DFT results

TiNbCrN3 (space group P-3m1) was studied in DFT-PBEsol, where its net magnetic moment μ equals 0.37 μB per atom. Ag4CoCuSn2 (space group Pm) (2 + 2 superlattice) was studied in DFT-PBEsol, where its net magnetic moment μ equals 0.17 μB per atom. Within DFT-PBE, CoNiCu2 (space group P3m1) is found to have a net magnetic moment μ of 0.54 μB per atom. Co4AgAuZn2 (space group P2/m) (1 + 1 superlattice) was studied in DFT (LDA), where its net magnetic moment μ equals 0.66 μB per atom. Within DFT-PBE, Mn6AgZnC2 (space group P4/mmm) is found to have a net magnetic moment μ of 1.46 μB per atom. SrCaFe2O4 (space group P4/mmm) (2 + 2 superlattice) was studied in DFT-r2SCAN, where its net magnetic moment μ equals 0.86 μB per atom. CoPd2Ni2 (space group R3m) was studied in DFT-r2SCAN, where its net magnetic moment μ equals 0.81 μB per atom. A sheet of VTe2 was studied in DFT (LDA), where its net magnetic moment μ equals 0.09 μB per atom. MnCrRhCo (space group P4/mmm) (2 + 2 superlattice) was studied in DFT-PBEsol, where its net magnetic moment μ equals 1.73 μB per atom. MnPtSe2 (space group Pmma) was studied in DFT-r2SCAN, where its net magnetic moment μ equals 0.92 μB per atom. Within SCAN, Mn3Fe3SnGe (space group P-6m2) (1 + 1 superlattice) is found to have a net magnetic moment μ of 1.82 μB per atom. As measured, Ni2MnIn (Fm-3m) has a saturation moment per atom of 1.028 μB (5 K, SQUID magnetometry). L21 Ni2MnIn was studied in revPBE, where its net magnetic moment μ equals 1.04 μB per atom. Within DFT-PBEsol, Eu4SeSTe2 (space group P4/mmm) (1 + 1 superlattice) is found to have a net magnetic moment μ of 3.48 μB per atom. Within rev-vdW-DF2, a sheet of CrPI (two layers, turned 180°, P over a hollow) is found to have a net magnetic moment μ of 0.67 μB per atom. Within HSE03, Sb2FeGaO6 (space group R3) (remark: not the ground state) is found to have a net magnetic moment μ of 0.50 μB per atom. Within DFT (LDA), a sheet of CrSe2 is found to have a net magnetic moment μ of 0.71 μB per atom. When FeB (Pnma) is measured, the saturation moment per atom is 0.56 μB (FeB type, bulk magnetic measurements). Within DFT-PBEsol, FeB (space group Pnma) is found to have a net magnetic moment μ of 0.55 μB per atom. Fe2Ni2Co (space group P4/m) (1 + 1 superlattice) was studied in revTPSS, where its net magnetic moment μ equals 1.63 μB per atom. FeRuCo3Ni3 (space group Pmm2) (2 + 2 superlattice) was studied in DFT-PBE, where its net magnetic moment μ equals 1.28 μB per atom. FePdNiPt (space group P4/mmm) (1 + 1 superlattice) was studied in DFT (LDA), where its net magnetic moment μ equals 1.09 μB per atom. rutile VO2 (space group P42/mnm) was studied in DFT-PBE, where its net magnetic moment μ equals 0.33 μB per atom. Within PBE+D3(BJ), W2ReMoSe8 (space group P-6m2) (1 + 1 superlattice) is found to have a net magnetic moment μ of 0.03 μB per atom. Within PW91, FePt2Ni (space group P4/mmm) is found to have a net magnetic moment μ of 1.22 μB per atom. Within optB88-vdW, HfCoNi (space group P-4m2) (2 + 2 superlattice) is found to have a net magnetic moment μ of 0.07 μB per atom. Within DFT-PBE, Ti2CoRuPt2Cu2 (space group Pmmm) (1 + 1 superlattice) is found to have a net magnetic moment μ of 0.00 μB per atom. Within DFT (LDA), a sheet of CoCl2 (two layers, parallel, Cl over a deeper Cl) is found to have a net magnetic moment μ of 1.00 μB per atom. CoRhNi2Cu2 (space group P3m1) (1 + 1 superlattice) was studied in DFT-r2SCAN, where its net magnetic moment μ equals 0.63 μB per atom. hexagonal FeTe was studied in DFT-PBEsol, where its net magnetic moment μ equals 0.72 μB per atom. Within PBEsol+U, MgFeS2O8 (space group Amm2) (2 + 2 superlattice) is found to have a net magnetic moment μ of 0.33 μB per atom. Fe2SbSe (space group P-6m2) was studied in DFT-PBEsol, where its net magnetic moment μ equals 0.60 μB per atom. Within DFT-PBE, MnFeCo2 (space group Immm) is found to have a net magnetic moment μ of 2.17 μB per atom. MnSnNP (space group P3m1) was studied in DFT-PBEsol, where its net magnetic moment μ equals 0.47 μB per atom.